First-principles data

formula  space group  theory  remark  formation enthalpy [eV per atom]  measured
Na1 Sb1  P4/mmm, tetragonal  PBEsol  -  -0.31  Na1 Sb1 (P21/c): formation enthalpy -66.2 kJ/mol
Li2Ag  R3m  SCAN  doubtful: it includes the strain energy of another functional's geometry  -0.09  -
N6 Ta5 Zr1  C2/m, monoclinic  PBEsol  -  -1.22  -
Mn4Hf4Ge7  I4/mmm  PBE  -  -0.48  -
millerite (NiS)  R3m, rhombohedral  PBEsol  doubtful: it includes the strain energy of another functional's geometry  -0.46  formation enthalpy -82 kJ/mol (millerite, 298.15 K)
ordered AlP0.6As0.4  R3m, rhombohedral  PBEsol  -  -0.51  -
ordered AlP0.5As0.5  Ima2, orthorhombic  PBEsol  -  -0.50  -
ordered Na0.75Li0.25FeS2  P1, triclinic  PBE  -  -0.72  -
C1 Ge4  C2/m, monoclinic  r2SCAN+rVV10  doubtful: it includes the strain energy of another functional's geometry  0.38  -
ordered GaSb0.25As0.75  P-43m, cubic  PBEsol  -  -0.24  -
ordered In0.5Sc0.25Al0.25N  Cm, monoclinic  PET-MAD-S 1.6 (machine-learned potential)  -  -0.88  -
O1 Sn1  Pmn21, orthorhombic  PBE+D3(BJ)  -  -1.23  O1 Sn1 (P4/nmm): formation enthalpy -285.8 kJ/mol (298 K, Barin thermochemical tables)
B2 Co1 Pd1  I-4m2, tetragonal  PBE  -  -0.15  -
C7 Ge3 Sn2  P3m1, trigonal  r2SCAN  -  1.02  -
Sc2ZrAs2S2  Pmmm  LDA  -  -1.52  -
O6 Sc2 Sn1 Sr1  R32, rhombohedral  LAK  doubtful: it includes the strain energy of another functional's geometry  -3.00  -